First-principles data

RuMnCoSi (F-43m, no. 216) was studied in WC, where its near-Fermi-level density of states (DOS, window half-width ≈ 0.2 eV) equals 0.520 states/eV per atom, its average Fermi velocity equals 1.754 10⁵ m/s, its spin polarization around the Fermi energy equals 97.45 % and its highest spin moment of any atom equals 2.880 Bohr magnetons. cubic barium zirconium oxide (at a pressure of 3 GPa) was studied in PET-OMat-S (machine-learned potential), where its atomic volume equals 15 Å3/atom. Measurements on BaZrO3 (Pm-3m) at ambient pressure find a volume of 14.73 Å³/atom (diffraction). Within DFT (LDA), HfZr (P-6m2, no. 187) ((0001) in-plane biaxial strain of +3%) is found to have an atomic volume of 22 Å3/atom. In2GaAlN4 (P1, no. 1) (ordered, space group P1, 56% unlike pairs) was studied in PET-OMat-S+D3(BJ) (machine-learned potential), where its ΔEf equals -0.5 eV per atom. Within DFT (LDA), CsPbHBr2 (P4/mmm) is found to have an atomic volume of 31 Å3/atom. Within GFN1-xTB (tight binding), W2MoVS8 (Pmm2, no. 25) ((010) in-plane biaxial strain of -1.5%) is found to have a near-Fermi-level density of states (DOS, window half-width ≈ 0.4 eV) of 0.361 states/eV per atom, a strain energy of 4.188 meV atom⁻¹ and an average in-plane stress (tensile positive) of -2.883 GPa. A nanosheet of W2MoS3Se3 was studied in DFT-PBE, where its harmonic mean of the directional hole effective masses equals 0.497 m0. Within GFN1-xTB (tight binding), ZrTi3O8 (Immm, no. 71) ((001) in-plane biaxial strain of -1%) is found to have an atomic volume of 10 Å3/atom. NdFe4Sn2 (I4/mcm, no. 140) was studied in DFT-PBE, where its lattice parameter a equals 7.969 Å and its c-axis length equals 7.851 Å. SnCdO2 (Cm, no. 8) was studied in PBE+D3(BJ), where its calculated direct band gap equals 0.870 eV. Within DFT-r2SCAN, In3SbP2 (I-4m2, no. 119) ((110) in-plane biaxial strain of -1.5%) is found to have a strain energy of 3.398 meV atom⁻¹ and an average in-plane stress (tensile positive) of -1.285 GPa. Within DFT (LDA), Al3In (Pm-3m) (+1.5% biaxial strain in the (111) plane) is found to have a near-Fermi-level density of states (DOS, window half-width ≈ 0.2 eV) of 0.441 states/eV per atom and an average in-plane stress (tensile positive) of 1.036 GPa.